1. Cs2RbRhF6 (space group R-3): DFT (r2SCAN) (remark: doubtful) mean atomic volume 19.8 Å3/atom
2. CaInLaZn (space group F-43m): r2SCAN+SOC mean atomic volume 27.9 Å3/atom
3. GaN, biaxial ε∥ = +1%, (10-10) plane: DFT (r2SCAN) mean atomic volume 11.5 Å3/atom [experimental value: unstrained GaN (P63mc): volume 11.52 Å³/atom (diffraction)]
4. Pt3TeS2Se3 (space group Cm), -1% uniaxial strain along [010]: r2SCAN+D3(BJ) mean atomic volume 21.1 Å3/atom
5. CCuIrSr2 (space group P4/mmm): DFT (LDA) mean atomic volume 21.1 Å3/atom
6. CaCdOS (space group P63mc): r2SCAN+D4 mean atomic volume 19.3 Å3/atom
7. Ca2RhZn3 (space group R-3m): PET-MAD-S 1.6 (machine-learned potential) mean atomic volume 18.5 Å3/atom
8. CoFe2Ni2Pt (space group P4mm), biaxial ε∥ = -1.6%, (110) plane: DFT (r2SCAN) mean atomic volume 11.9 Å3/atom
9. O3SrZr (space group R3c): MACE-MPA-0+D3(BJ) (machine-learned potential) mean atomic volume 14.2 Å3/atom [experimental value: O3SrZr (Pnma): volume 13.79 Å³/atom (diffraction)]
10. Ca3OSi (space group Imma): vdW-DF3-opt1 mean atomic volume 20.2 Å3/atom [experimental value: Ca3OSi (Pnma): volume 20.98 Å³/atom (diffraction)]
11. Cs4PbSb4Sn3 (space group P3m1), biaxial ε∥ = -0.8%, (10-10) plane: hybrid DFT (HSE06) mean atomic volume 41.6 Å3/atom
12. Al4As2GaSb3 (space group R3m): DFT (LDA) mean atomic volume 26.2 Å3/atom
13. CsKNa2Te2 (space group P-3m1): PET-OMAD-S+D3(BJ) (machine-learned potential) mean atomic volume 33.2 Å3/atom
14. Nb4W (space group I4/m): MACE-MPA-0 (machine-learned potential) mean atomic volume 17.8 Å3/atom
15. ScS (space group P63/mmc): DFT (LDA) mean atomic volume 16.8 Å3/atom [experimental value: ScS (Fm-3m): volume 17.23 Å³/atom (diffraction)]
16. AgHg2InSe4 (space group I-42m): PET-MAD-S 1.6 (machine-learned potential) mean atomic volume 28.9 Å3/atom
17. Al2GaZr (space group I4/mmm): hybrid DFT (HSE06) mean atomic volume 17.5 Å3/atom
18. tetragonal SiS2 (space group I-42d): OFR2 mean atomic volume 21.6 Å3/atom [experimental value: volume 21.34 Å³/atom (diffraction)]
19. Ca2S3Y (space group P-3m1), -3% [0001] uniaxial strain: DFT (LDA) mean atomic volume 20.6 Å3/atom
20. 2H-S2Ta (space group P63/mmc), biaxial ε∥ = -1.5%, (0001) plane: rev-vdW-DF2 mean atomic volume 18.5 Å3/atom [experimental value: unstrained S2Ta (P63/mmc): volume 19.18 Å³/atom (diffraction)]
21. BrI2Sc (space group C2/m), at p = 1.5 GPa: rVV10 mean atomic volume 33.0 Å3/atom
22. GaInTe2 (space group P3m1), biaxial ε∥ = +1.2%, (0001) plane: rVV10 mean atomic volume 34.8 Å3/atom
23. Ni2Sc2Si (space group Immm), biaxial ε∥ = -2.25%, (001) plane: vdW-DF2 mean atomic volume 16.0 Å3/atom
24. IrPbV (space group F-43m): mBEEF mean atomic volume 19.0 Å3/atom
25. Si5C (space group P-6m2), -2% uniaxial strain along [1-100]: DFT (r2SCAN) mean atomic volume 16.5 Å3/atom
26. FeGeK2Te4 (space group I-42m): DFT (r2SCAN) mean atomic volume 32.9 Å3/atom
27. CdB2GeO6 (space group R-3): DFT (r2SCAN) mean atomic volume 9.7 Å3/atom
28. wurtzite MgTe (space group P63mc), biaxial ε∥ = -1.5%, (0001) plane: DFT-PBEsol mean atomic volume 32.9 Å3/atom [experimental value: unstrained MgTe (P63mc): volume 33.00 Å³/atom (diffraction)]
29. Pb3Se4Sn (space group P4/mmm): DFT (r2SCAN) mean atomic volume 29.0 Å3/atom
30. Ca3CdRu2Zn6 (space group R3m): DFT (r2SCAN) mean atomic volume 17.9 Å3/atom
31. B3In2N5 (space group I-4m2): DFT (r2SCAN) mean atomic volume 9.1 Å3/atom
32. CdF2I2Rb2 (space group I4/mmm), biaxial ε∥ = -1%, (001) plane: SevenNet-0+D3(BJ) (machine-learned potential) mean atomic volume 28.2 Å3/atom